We ran r²SCAN on Ta5Re2Os8Al5 in I4/m and found that its total magnetic moment per atom is 0.00 Bohr magnetons per atom.

When ZnBeSiO4 in I212121 is calculated with HSE, the theoretical Eg is 6.00 eV.

We ran r2SCAN+rVV10 on β-PbO and found that its compression modulus is 29 GPa. In the lab, it shows a bulk modulus of 23 GPa (massicot, isothermal).

We ran r²SCAN on α-SrBr₂ and found that its heat of formation is -2.42 eV/atom. When it is measured, the formation enthalpy is -717.6 kJ/mol (298 K).

We ran r2SCAN+U+rVV10 on Cu2CoSbO5 in P-1 and found that its largest local moment is 2.58 Bohr magnetons, its magnetisation μ0M is 0.12 T and its spin polarization ratio at the Fermi energy (absolute value) is 100 %.

When ZrSi₂N₄ in P2₁/c, #14 is calculated with r²SCAN, the density is 4.43 g/cm³, the ΔE vs. competing phases is 97 meV/atom and the crystal binding energy relative to isolated atoms is 6.24 eV/atom.

When titanium molybdenum germanide (TiMoGe₂) in Pbam, #55 (NSP calculation) is calculated with r²SCAN, the density is 7.49 g/cm³, the crystal binding energy relative to isolated atoms is 4.86 eV/atom and the density of states at the Fermi energy is 0.472 per eV per atom.

When the V-Co-Be compound VCo₃Be₂ in Cmmm, #65 is calculated with r²SCAN, the total magnetic moment per atom is 0.00 Bohr magnetons per atom.

When Na₃Cd₄SbS₈ in P4̄3m, #215 (start: HSE06) is calculated with derived from G0W0 from HSE06, the G₀W₀ quasiparticle gap opening relative to HSE06 is 0.68 eV.

When NbAuSn2 in P3121 is calculated with r²SCAN, the density is 10.40 g/cm³, the ΔE vs. competing phases is 2 meV/atom, the crystal binding energy relative to isolated atoms is 4.24 eV/atom and the density of states at the Fermi energy is 0.23 per eV per atom.

When lead scandium oxide (PbSc₂O₂) in I4/mmm, #139 is calculated with r²SCAN, the relative excess of the density of states just below the Fermi level over that just above is 12 % and the min(DOS just below EF, DOS just above EF) is 0.17 per eV per atom.

When PBr₅ in Pmmn, #59 is calculated with r2SCAN+rVV10, the heat of formation is -0.34 eV/atom. In experiments on PBr5 (Pbcm), the formation enthalpy is -269.9 kJ/mol (298.15 K).

When Ga4Si in I-4 is calculated with r²SCAN, the density is 5.39 g/cm³, the ΔE vs. competing phases is 275 meV/atom, the crystal binding energy relative to isolated atoms is 2.93 eV/atom and the density of states at the Fermi energy is 0.42 per eV per atom.

We ran r2SCAN+rVV10 on Ti2SnO6 in P21/c and found that its theoretical Eg is 2.94 eV.

We ran r2SCAN+rVV10 on lanthanum bismuth tin sulfide (LaBiSnS₅) in Pmc2₁, #26 and found that its theoretical minimum direct band gap is 0.32 eV.

We ran r2SCAN+U on zinc nickel oxide (Zn₂Ni₂O₅) in C2/m, #12 and found that its V/N is 10.0 Å^3/atom.

We ran r²SCAN on covellite CuS in P6₃/mmc, #194 and found that its V/N is 16.8 Å^3/atom. In experiments on it, the volume is 16.97 Å³/atom (diffraction).

When Sc3S4 in Cmmm (pH: 7) is calculated with a Pourbaix diagram (r2SCAN, with tabulated energies of ions and oxides), the Pourbaix decomposition energy at pH 7 and 1.23 V is 5.50 eV/atom, the mole fraction of constituent elements other than O and H leached or evolved as gas at 1.23 V, pH 7 is 57 % and the volume ratio of oxygen-containing solid products to the parent phase at pH 7 and 1.23 V is 0.6.

When ZnGeSiO5 in P21 is calculated with r²SCAN, the theoretical minimum direct band gap is 3.74 eV.

When potassium thallium scandium fluoride (KTl₂ScF₆) in Fm3̄m, #225 is calculated with HSE, the theoretical Eg is 5.99 eV.

When copper ruthenium oxide (Cu₅RuO₄) in P2₁/m, #11 is calculated with r²SCAN, the density is 6.83 g/cm³, the ΔE vs. competing phases is 55 meV/atom, the crystal binding energy relative to isolated atoms is 4.32 eV/atom and the density of states at the Fermi energy is 0.20 per eV per atom.

When Mo5Si2 in C2/c is calculated with r²SCAN, the density is 8.78 g/cm³, the ΔE vs. competing phases is 41 meV/atom, the crystal binding energy relative to isolated atoms is 5.66 eV/atom and the density of states at the Fermi energy is 0.47 per eV per atom.

When orthorhombic LaTiO₃ in Pnma, #62 (bands: r2scan, kelvin: 600) is calculated with r2SCAN+DMFT on the frontier bands at 600 K, paramagnetic, the long-lived local moment from DMFT on the frontier bands is 1 Bohr magnetons.

When tungsten iron silicide (WFeSi) in F4̄3m, #216 is calculated with GGA-PBEsol, the V/N is 13.8 Å^3/atom.

When lithium calcium phosphide (LiCaP) in P6₃/mmc, #194 is calculated with r²SCAN, the heat of formation is -1.17 eV/atom.

We ran rev-vdW-DF2 on YSe2S in Cmcm and found that its theoretical Eg is 0.00 eV.

When niobium vanadium oxide (Nb₂VO₇) in C2, #5 is calculated with r2SCAN+U+rVV10, the theoretical minimum direct band gap is 1.10 eV.

When the (111) face of niobium bismuth antimonide (Nb₆BiSb) in Pm3̄, #200 is calculated with r²SCAN, the electron work function is 3.83 eV.

We ran r2SCAN+rVV10 on ZnSi₂O₅ in P2₁, #4 and found that its heat of formation is -2.70 eV/atom.

When AgTaSb₂Te₆ in P3̄m1, #164 is calculated with r2SCAN+rVV10 (remark: the magnetic order is undecided), the largest local moment is 0.69 Bohr magnetons, the magnetisation μ0M is 0.04 T, the spin polarization ratio at the Fermi energy (absolute value) is 10 % and the energy of the lowest non-ferromagnetic order relative to the ferromagnetic state is 0.0 meV per magnetic atom.

We ran r2SCAN+rVV10 on Ge₂SiS₆ in I4̄2d, #122 and found that its theoretical minimum direct band gap is 3.02 eV.

When NiIn₂GeO₆ in P1, #1 is calculated with r2SCAN+U, the V/N is 11.4 Å^3/atom.